Computed values

Within PBEsol+D3(BJ), rock-salt LuBi [Fm-3m] (+1.6% uniaxial strain along [111]) is found to have a mean atomic volume of 27.7 Å3/atom.

Within r2SCAN, Ba2LaSbO6 [Fm-3m, #225] is found to have an enthalpy of formation of -2.85 eV/atom.

Within PBEsol, AgYSi2O6 [P4/mmm, #123] (under an applied pressure of 4 GPa) is found to have a G_Hill of 143.9 GPa, an E_Hill of 365.5 GPa, an elastic stiffness coefficient c11 of 410.1 GPa, an elastic stiffness coefficient c12 of 176.6 GPa and an elastic stiffness coefficient c13 of 207.2 GPa.

Within PBE, SnGeO2S2 [Cmmm, #65] (under an applied pressure of 8 GPa) is found to have a cell parameter a of 6.479 angstrom, a b of 8.160 angstrom, a unit-cell edge length c of 3.375 angstrom, a D_calc of 5.349 g/cc, an avg. NN distance r_NN of 2.100 angstrom and a smallest first-neighbour distance of germanium of 1.962 angstrom.

In2Ga2P3As [R3m, #160] (+1.5% uniaxial deformation along [0001]) was studied in r2SCAN, where its mean atomic volume equals 23.8 Å3/atom.

Within PBE, β-Ag3SI is found to have a mean atomic volume of 24.9 Å3/atom. In experiments on Ag3SI (Pm-3m), the volume is 23.39 Å³/atom (diffraction).

CdGe2I6 [P-3m1, #164] ((0001) biaxial strain, ε = +2%) was studied in rev-vdW-DF2, where its cell parameter a equals 4.329 angstrom, its unit-cell edge length c equals 20.41 angstrom, its D_calc equals 5.108 g/cc, its avg. NN distance r_NN equals 3.034 angstrom, its smallest first-neighbour distance of germanium equals 3.037 angstrom and its maximum first-shell bond length around germanium equals 3.039 angstrom.

Within LDA (VWN), ordered Ge0.25Si0.75O2 [C2/m, #12] ((100) biaxial strain, ε = +1%) is found to have a computed band gap of 3.63 eV.